Task: estimate the GGA-PBEsol result for Al2 La1 Mg1 Pt2 [P3̄m1, trigonal].
Answer: elastic modulus C33 116.1 GPa, elastic modulus C44 16.50 GPa, Hill-averaged Poisson ratio 0.373, polycrystalline longitudinal elastic wave velocity vl 4.017 km/s, polycrystalline shear wave velocity 1.805 km/s and Debye temperature from elastic constants 225.9 K

Task: estimate the r2SCAN+D3(BJ) result for Be1 Te1 [P4/nmm, tetragonal].
Answer: volume per atom 23.7 Å^3/atom

Task: estimate the PET-OMat-S (machine-learned potential) result for Hf1 Si1 Ti1 [Ima2, orthorhombic].
Answer: G_VRH 92.68 GPa, polycrystalline Young's modulus (Hill) 226.6 GPa, total-energy difference E − E_P6̄2m 37.33 meV atom⁻¹, Hill-averaged Poisson ratio 0.222, polycrystalline longitudinal elastic wave velocity vl 5.644 km/s and polycrystalline shear wave velocity 3.373 km/s

Q: What does GGA-PBEsol give for Au1 Ca2 Co3 [R3̄m, rhombohedral] (+2% biaxial strain in the (10-10) plane)?
A: The theoretical Eg is 0.00 eV.

Q: What does GGA-PBEsol give for Bi1 Hf1 Sb1 [P4/nmm, tetragonal]?
A: The theoretical Eg is 0.00 eV.

Q: What does HISS give for Cd1 Pb1 Se1 Te1 [P3m1, trigonal] (on the lattice of CdSnSeTe)?
A: The theoretical smallest direct gap is 0.255 eV.

Task: estimate the PET-OMat-S (machine-learned potential) result for Al1 As2 B2 P1 [Imm2, orthorhombic].
Answer: volume per atom 16.1 Å^3/atom

Task: estimate the r²SCAN result for theta-Al₂O₃ (-1% uniaxial strain along [010]).
Answer: lowest ω_opt(Γ) (< 0 if imaginary) 194.7 cm^-1, average high-frequency dielectric constant 2.969 and zero-frequency electronic refractive index (directional average) 1.723
When unstrained Al2O3 (phase not stated) is measured, the electronic permittivity is 3.1. When unstrained Al2O3 (sapphire, R-3c) is measured, the refractive index is 1.762 (mean index).

Task: estimate the GGA-PBEsol result for Mo4 Nb1 Ta1 [P3̄m1, trigonal].
Answer: theoretical Eg 0.00 eV

Q: What does rev-vdW-DF2 give for As1 H1 [Ama2, orthorhombic] (remark: doubtful: it relaxed to a cell whose proportions differ from the given one's by over 8%)?
A: The lowest ω_opt(Γ) (< 0 if imaginary) is 55.94 cm^-1.

Q: What does SCAN+rVV10 give for KLiMgO2 [C2/m] (remark: doubtful: it includes the strain energy of another functional's geometry)?
A: The formation energy per atom is -2.24 eV atom⁻¹.

Q: What does HSE06+D3(BJ) give for F6 N1 O2 P1 [C2/m, monoclinic]?
A: The theoretical Eg is 5.96 eV.

Q: What does HSE give for Al4 As1 P2 Sb1 [Pmm2, orthorhombic]?
A: The volume per atom is 23.1 Å^3/atom.

Task: estimate the PET-OMat-S (machine-learned potential) result for Al1 Ni4 Y1 [Cmmm, orthorhombic].
Answer: G_VRH 68.66 GPa, polycrystalline Young's modulus (Hill) 176.9 GPa, Hill-averaged Poisson ratio 0.289, polycrystalline longitudinal elastic wave velocity vl 5.787 km/s, polycrystalline shear wave velocity 3.155 km/s and Debye temperature from elastic constants 434.0 K
When Al1 Ni4 Y1 (Haucke compound, P6/mmm) is measured, the Debye temperature is 449.4 K (polycrystal, calorimetric, low-temperature calorimetry).

Q: What does GGA-PBEsol give for Ag1 Au1 Li2 S2 [C2/m, monoclinic]?
A: The highest phonon frequency at q = 0 for the cell used in the calculation is 409.4 cm^-1 and the ΔH_mix relative to LiAgS (Cmme) and LiAuS (Cmme) is -9.436 meV atom⁻¹.

Q: What does HSE give for Ba3 I2 N4 Sr1 [P1, triclinic]?
A: The formation energy per atom is -1.01 eV atom⁻¹.

Q: What does HSE give for ZrTiPd [Cmcm]?
A: The theoretical Eg is 0.00 eV.

Task: estimate the HSE result for HfZrPb4 [P-1].
Answer: volume per atom 25.0 Å^3/atom

Q: What does r2SCAN+D4 give for CsCl-type KH [Pm3̄m, cubic]?
A: The volume per atom is 18.8 Å^3/atom.
Experiment gives KH (Fm-3m) a volume of 23.15 Å³/atom (diffraction).

Q: What does GGA-PBEsol give for Mo2N [P-31m] (on the lattice of Ta2N)?
A: The electronic density of states near the Fermi level (within about 0.2 eV) is 0.666 states/eV per atom.

Task: estimate the optB88-vdW result for N1 Ti2 Zn1 [R3̄m, rhombohedral].
Answer: electronic density of states near the Fermi level (within about 0.2 eV) 0.718 states/eV per atom and average Fermi velocity 2.661 10⁵ m/s

Q: What does MACE-MPA-0 (machine-learned potential) give for La2 Ni1 Zn1 [R3m, rhombohedral] (remark: doubtful: it relaxed to a cell whose proportions differ from the given one's by over 8%)?
A: The bulk modulus is 41 GPa.

Q: What does HSE06+D3(BJ) give for Sn2S3Se [P-3m1]?
A: The theoretical Eg is 1.91 eV.

Task: estimate the PBEsol+DMFT result for Ni1 Pt1 Sc1 Zn1 [F222, orthorhombic].
Answer: largest long-lived d-shell local moment in the paramagnetic state 0.041 Bohr magnetons, largest instantaneous d-shell magnetic moment 0.979 Bohr magnetons and quasiparticle mass renormalisation 1.096

Task: estimate the DD-RSH-CAM result for Rb2BaSn2Te4 [C2/m] (on the lattice of Cs2BaSn2Te4).
Answer: theoretical smallest direct gap 1.383 eV

Q: What does LDA give for C3 Ge4 Sn5 [Cm, monoclinic]?
A: The volume per atom is 19.6 Å^3/atom.

Task: estimate the GGA-PBEsol result for Ni4N [Pm-3m] (-0.8% biaxial strain in the (001) plane).
Answer: electronic density of states near the Fermi level (within about 0.2 eV) 1.624 states/eV per atom, spin polarization near EF -42.71 %, highest spin moment of any atom 0.644 Bohr magnetons, strain-induced change in total energy 1.771 meV atom⁻¹ and average of the two in-plane principal stresses (tension taken as positive) -3.778 GPa

Task: estimate the WC result for Ga1 Ir2 Mg1 [Fm3̄m, cubic].
Answer: electronic density of states near the Fermi level (within about 0.2 eV) 0.285 states/eV per atom and average Fermi velocity 8.982 10⁵ m/s

Q: What does GGA-PBEsol give for Cu2 La1 Ni3 [P6/mmm, hexagonal] (-2.4% biaxial strain in the (0001) plane) (remark: without LO-TO splitting)?
A: The highest optical phonon frequency at Γ is 301 cm^-1.

Task: estimate the HISS result for Sn2GePb5 [R3m].
Answer: electronic density of states near the Fermi level (within about 0.2 eV) 0.159 states/eV per atom

Q: What does WC give for rock-salt GaN (remark: doubtful: it includes the strain energy of another functional's geometry)?
A: The energy difference ΔE with respect to the wurtzite phase is 438.5 meV atom⁻¹.

Q: What does MACE-MPA-0 (machine-learned potential) give for Ag1 Cu1 Hg1 S4 Sn1 [I4̄, tetragonal] (+1.5% biaxial strain in the (100) plane)?
A: The strain-induced change in total energy is 1.292 meV atom⁻¹ and the average of the two in-plane principal stresses (tension taken as positive) is 0.587 GPa.